DFT results

Crystal  Symmetry  System  measured  Functional  Remark  Result
double perovskite Cs2NaInCl6  -  -  -  r²SCAN  -  formation energy -2.0 eV/atom
RhPt5  P4/mmm, No. 123  -  -  r²SCAN  -  density of states within about 0.4 eV of the Fermi level 1.491 states/eV per atom
Ir2CdAl  P4/mmm, No. 123  in the Ir2ZnAl lattice  -  r²SCAN  -  mean distance to the nearest neighbour 2.557 Å; mean distance from the Cd site to its 8 nearest neighbours 2.676 Å
Nb3S2  I4/mmm  -  -  rev-vdW-DF2  -  volume 17 Å³/atom
SrMg2P2  P-3m1, No. 164  -  -  PET-MAD-S 1.6 (machine-learned potential)  -  mean lattice thermal conductivity at 300 K 6.958 W/(m K); lattice thermal conductivity across the c axis at 300 K 7.561 W/(m K); lattice thermal conductivity along the c axis at 300 K 5.753 W/(m K); mean lattice thermal conductivity at 300 K with a single isotope of each element 7.056 W/(m K)
In2Ga2AlAs2Sb3  Cm, No. 8  -  -  r²SCAN+rVV10  -  mean electron effective mass 0.04 m_e
wurtzite ZnO  P63mc  -2.4% biaxial strain in the (10-10) plane  unstrained ZnO (P63mc): highest zone-centre phonon = 551.7 cm⁻¹ (single crystal, 10 K, inelastic neutron scattering)  rigid-ion Morse (force field)  without LO-TO splitting  highest zone-center phonon frequency 670 cm-1
Al5P2AsN2  I-4m2  -  -  r²SCAN+D4  -  calculated smallest direct gap 2.127 eV
TiAlNb2O8  C222, No. 21  -  -  r²SCAN  -  mean distance from Al to its 6 nearest neighbours 1.932 Å
Ti3VCN  Imm2, No. 44  -  -  r²SCAN  -  electron-phonon coupling constant λ 0.309; electrons' mean free path at 300 K 5.005 nm
KAgNaIrH6  F-43m, No. 216  -  -  evGW@r²SCAN  -  calculated band gap 5.1 eV
WCu2  I4/mmm, No. 139  in the TaCu2 lattice  -  r²SCAN  -  lowest optical phonon at the zone centre (negative if imaginary) 133.4 cm⁻¹
Y6C3Se2S  C2/m, No. 12  4.5 GPa  -  HSE06  doubtful  calculated band gap 0.3 eV
MgHfPtZn  F-43m, No. 216  5 GPa  -  GGA-PBEsol  -  volume 16 Å³/atom
monoclinic KO3Cl  P2_1/m, No. 11  -  volume = 17.05 Å³/atom (diffraction)  vdW-DF-C09  doubtful: it relaxed to a cell whose proportions differ from the given one's by over 8%  volume 16 Å³/atom
Y3Ru2In  P4/mmm  +1% biaxial strain in the (110) plane  -  r²SCAN  -  density of states within about 0.2 eV of the Fermi level 0.508 states/eV per atom; energy relative to the unstrained cell 1.721 meV/atom; mean in-plane stress, positive in tension 1.243 GPa
BeZnSn2P2As2  P1, No. 1  -  -  HSE06  -  formation energy -0.3 eV/atom
KNbO3  P4mm  -  KNbO3 (orthorhombic perovskite, Amm2): highest zone-centre phonon = 600 cm⁻¹ (ceramic, 300 K, Raman)  GGA-PBEsol  without LO-TO splitting  highest zone-center phonon frequency 584 cm-1
CsGeSe3  P-1, No. 2  -  -  GGA-PBEsol  -  calculated band gap 1.3 eV
scheelite-type CaMoO4  I41/a  +1% uniaxial strain along [001]  unstrained CaMoO4 (tetragonal scheelite, I41/a): band gap = 3.79 eV (powder, UV-vis diffuse reflectance)  GGA-PBEsol  -  calculated smallest direct gap 3.382 eV
Ba2TiPtO6  Fm-3m  -  -  GGA-PBEsol  -  lowest optical phonon at the zone centre (negative if imaginary) 127.2 cm⁻¹; birefringence (extraordinary less ordinary index) 0.000
LiBrF4  I-4, No. 82  -  -  r²SCAN  -  elastic Debye temperature 174.0 K
KIrTe2  P63/mmc  -  -  DSH  -  calculated band gap 1.5 eV
Mn2SiMoC4  P3m1, No. 156  -  -  LDA  -  density of states within about 0.2 eV of the Fermi level 0.561 states/eV per atom; spin polarisation near the Fermi level -12.73 %; largest spin moment on one atom 2.646 μB